Computed values

Crystal, Symmetry, Theory, C33 [GPa], C44 [GPa], C66 [GPa], experimental value
rock salt lanthanum monosulphide, -, RPBE, 174, 23.0, 23.0, -
SrGeO3, Pm-3m, revPBE+D3, 295, 144, 144, -
orthorhombic CuFe2S3, -, revPBE, 91.8, 24.5, 17.8, -
IrAs3 (iridium triarsenide), "Im-3, cubic", r²SCAN+rVV10, 291, 92.5, 92.5, -
half-Heusler titanium cobalt antimonide, -, BLYP, 224, 58.3, 58.3, -
wurtzite AlN, P63mc, optB86b-vdW, 360, 112, 124, "C33 = 395 GPa (wurtzite), C44 = 118 GPa, C66 = 135 GPa (wurtzite, 300 K, from (C11-C12)/2)"
KI, Fm-3m, LDA, 40.4, 3.6, 3.6, C44 = 3.7 GPa (rocksalt)
NaCaB5O6(OH)6·5H2O, "P-1, triclinic", revTPSS, 58.3, 16.0, 10.9, -
L12 LiAl3, -, LDA, 143, 42.2, 42.2, -
Gd3Ga5O12 (GGG), "Ia-3d, cubic", r²SCANh, 294, 92.0, 92.0, "C44 = 89.7 GPa (garnet, single crystal, 298 K)"
hexagonal vanadium diboride, -, vdW-DF-cx, 498, 234, 284, -
D03 Fe3Ga, Fm-3m, AM05, 246, 158, 158, -
PrRu4P12, Im-3, r²SCAN+D3, 329, 115, 115, -
NaAl11O17 (sodium β-alumina), "P63/mmc, hexagonal", PBE+D3, 255, 36.8, 97.9, "C33 = 230 GPa (beta alumina, single crystal, optical interferometry), C44 = 45 GPa (beta alumina, single crystal, optical interferometry), C66 = 108 GPa (beta alumina, single crystal, optical interferometry)"
ε-iron monosilicide, "P213, cubic", rev-vdW-DF2, 386, 157, 157, "C44 = 125.2 GPa (single crystal, 300 K)"
FeV2O4, Fd-3m, r²SCAN+rVV10, 288, 69.6, 69.6, -
Na3Li(SO4)2·6H2O, "R3c, rhombohedral", HSE06, 53.7, 13.7, 15.9, -
ErPdSb, F-43m, RPBE, 131, 46.1, 46.1, -
zinc blende ZnS, -, PBEsol, 107, 48.4, 48.4, C44 = 46.2 GPa (cubic ZnS structure)
CaTiSiO5 (calcium titanosilicate), "C2/c, monoclinic", LDA, 254, 50.4, 62.6, -
CuSiO3·H2O dioptase, -, vdW-DF3-opt2, 161, 39.0, 39.1, -
wurtzite cuprous hydride, -, LAK, 158, 35.1, 28.7, -
RhAs3, Im-3, vdW-DF2, 166, 55.8, 55.8, -
B2 ruthenium monoaluminide, "Pm-3m, cubic", MS2, 346, 135, 135, -